[GGA-PBEsol] CdI2-type palladium ditelluride, (0001) plane strained biaxially by +0.8%: lattice constant a = 4.073 Å, lattice constant c = 5.019 Å, density = 8.327 g/cm³, mean distance to the nearest neighbour = 2.704 Å, shortest distance from Te to its first shell of neighbours = 2.704 Å, longest distance from Te to its first shell of neighbours = 2.704 Å; vs lab value: unstrained PdTe2 (Cd(OH)2 (C6) type, P-3m1): density 8.3 g/cm³ (single crystal, X-ray density); unstrained PdTe2 (CdI2 type, P-3m1): a = 4.037, c = 5.132 Å (300 K, powder XRD refinement)
[GGA-PBEsol] rocksalt hafnium carbide [Fm-3m]: Poisson's ratio (Hill average) = 0.202, longitudinal speed of sound in a polycrystal = 6.269 km/s, transverse speed of sound in a polycrystal = 3.830 km/s, elastic Debye temperature = 546.9 K; vs lab value: Poisson's ratio 0.166 (polycrystal, 95% dense, 298 K), Debye temperature 553 K (from elastic constants, per gram-atom basis, average or preferred value)
[GGA-PBE] CuAg3I4 [P-43m]: bulk modulus = 29 GPa
[GGA-PBEsol] AlBN2 [R3m], (0001) plane strained biaxially by +3%: volume = 8.6 Å³ per atom
[GGA-PBE] half-Heusler ZrNiGe [F-43m]: hole mass (harmonic mean over directions) = 0.591 m_e
[PW91] Li7Zn [P-6m2]: calculated band gap = 0.00 eV
[r2SCAN meta-GGA] ZrVWC2 [R3m]: bulk modulus = 239 GPa
[GGA-PBEsol] HfSiC2 [P-4m2] (remark: without LO-TO splitting): highest zone-center phonon = 744 cm⁻¹